Formula  Space group  Case  measured  Theory  Remark  Result
LaAlF6  Fm-3m  -1% uniaxial strain along [110]  -  HSE06  -  calculated bandgap energy 9.3 eV
C18H4F4N4O4  P-1  -  -  r²SCAN+D3(BJ)  doubtful  harmonic average of the effective mass of holes over crystal directions 5.619 m_0
orthorhombic Pt2ScGe  Cmcm, orthorhombic  -  -  HSE06  -  calculated bandgap energy 0.0 eV
tetragonal ordered Ga0.6Al0.4P0.4Sb0.6  I-4m2, tetragonal  -  -  HSE06  -  V/N 25 Å³/atom
urea (CH4N2O)  P-421m  -  CH4N2O (P-421m): highest zone-centre phonon = 3453 cm⁻¹ (film, FTIR transmission)  CHGNet 0.3.0+D3(BJ) (machine-learned potential)  without LO-TO splitting  highest-frequency Γ mode without LO–TO splitting 3438 1/cm
V2CSb  P63/mmc  +1.5% biaxial strain in the (0001) plane  -  r2SCAN  -  unit-cell edge length a 3.225 angstrom; unit cell dimension c 12.26 angstrom; ρ_calc 7.088 g/cm^3; nearest-neighbor distance averaged over all atoms 2.269 angstrom; shortest V–X distance (X in the first shell) 2.082 angstrom; maximum distance from V to its first-shell neighbors 2.082 angstrom
rhombohedral Sc8AsP3Te4  R-3m, rhombohedral  -  -  PBEsol  -  C33 140.6 GPa; C44 68.25 GPa; Poisson's ratio (Voigt–Reuss–Hill average) 0.234; isotropic aggregate VP 5.579 km s⁻¹; isotropic aggregate VS 3.289 km s⁻¹; θD from the mean sound velocity 391.2 K
trigonal Al3B5Sb5As3  P3m1, trigonal  -  -  mBEEF  -  electronic density of states near the Fermi level (within about 0.4 eV) 0.110 states/eV per atom
monoclinic C13H9BrN2O2S  P2_1/c, monoclinic  -  -  HSE06+D3  -  calculated bandgap energy 2.8 eV
trigonal Sn3S3Se2Te  P3m1, trigonal  -  -  HSE06+D3(BJ)  doubtful: it includes the strain energy of another functional's geometry  ΔEf -0.4 eV atom⁻¹
TaRuCoGa  F-43m  -  -  LDA  -  total magnetic moment per atom 0.2 μB per atom
cubic BiInCs2Br6  Fm-3m, cubic  -  -  TASK  -  harmonic average of the effective mass of holes over crystal directions 0.135 m_0
monoclinic ordered Rb2Zn0.5Cd0.5Ge0.5Sn0.5  Cm, monoclinic  -  -  MGGAC  -  calculated minimum direct energy gap 0.772 eV
trigonal Cr3Ta2C2N3  P3m1, trigonal  -  -  RPA@r²SCAN  -  ΔEf -0.5 eV atom⁻¹
cubic AlFeRuTa  F-43m, cubic  -  -  PBEsol+DMFT  -  calculated bandgap energy 0.2 eV
tetragonal Ti2SrEuO6  I-42m, tetragonal  -  -  PBEsol+SOC  -  electronic density of states near the Fermi level (within about 0.2 eV) 0.841 states/eV per atom; maximum atom-resolved spin moment 6.384 μ_B; largest absolute orbital contribution to an atom's magnetic moment 0.559 μ_B
orthorhombic CuInGeS3  Ama2, orthorhombic  -  -  r2SCAN  -  me* 0.97 m_0
cubic BN  F-43m, cubic  +1% equibiaxial strain in (111)  unstrained BN (zincblende, F-43m): band gap = 6.4 eV (300 K)  TPSS  -  calculated bandgap energy 4.5 eV
trigonal Li2Mg2Ca3P4  P-3m1, trigonal  -  -  PBE0  -  calculated bandgap energy 2.6 eV
tetragonal InNi5P  P4/mmm, tetragonal  -  -  r2SCAN  -  electronic density of states near the Fermi level (within about 0.2 eV) 0.218 states/eV per atom; shear modulus (VRH average) 81.95 GPa; modulus of elasticity (Hill average) 214.8 GPa; C11 278.3 GPa; C12 163.9 GPa; C13 130.0 GPa
Ti3Se5  C2/c  -  -  MVS  doubtful: the average over energy may be far from the value at the Fermi level itself, and can even change the other way  electronic density of states near the Fermi level (within about 0.4 eV) 0.688 states/eV per atom
monoclinic ordered AlAs0.125P0.375Sb0.5  C2, monoclinic  -  -  LAK  doubtful: it includes the strain energy of another functional's geometry  ΔEf -0.4 eV atom⁻¹
cubic Cu7V  Fm-3m, cubic  -  -  PBEsol  -  total magnetic moment per atom 0.4 μB per atom
MnFePt3Ni3  C2/m  -  -  PBEsol  -  V/N 13 Å³/atom
monoclinic CdAg2SiSTe3  Cm, monoclinic  -  -  HSE06  -  calculated minimum direct energy gap 1.208 eV
orthorhombic Ni5PdPt  Imm2, orthorhombic  -  -  EAM (force field)  -  B0 184 GPa
tetragonal PdCo2V4Mn  I4/mmm, tetragonal  -  -  r2SCAN  doubtful  electronic density of states near the Fermi level (within about 0.2 eV) 0.877 states/eV per atom; spin polarization P close to the Fermi level 64.62 %; maximum atom-resolved spin moment 2.611 μ_B
trigonal Ni4Co3PdGe4  P3m1, trigonal  -  -  r2SCAN  doubtful: the cells may be in different spin or electronic states, so their differences needn't come from the stated change  ΔEf -0.1 eV atom⁻¹
triclinic C6H17AsN2O5  P-1, triclinic  -  -  PBEsol+D3(BJ)  doubtful: it includes the strain energy of another functional's geometry  ΔEf -0.5 eV atom⁻¹
trigonal IrLi2AgH6  P-3m1, trigonal  -  -  PBEsol  -  me* 0.49 m_0
tetragonal Pd2Fe5Cr  I4/mmm, tetragonal  -  -  PBEsol  doubtful; without LO-TO splitting  highest-frequency Γ mode without LO–TO splitting 278 1/cm
SrVF6  R-3m  spins ferromagnetic  -  r2SCAN  -  calculated bandgap energy 0.7 eV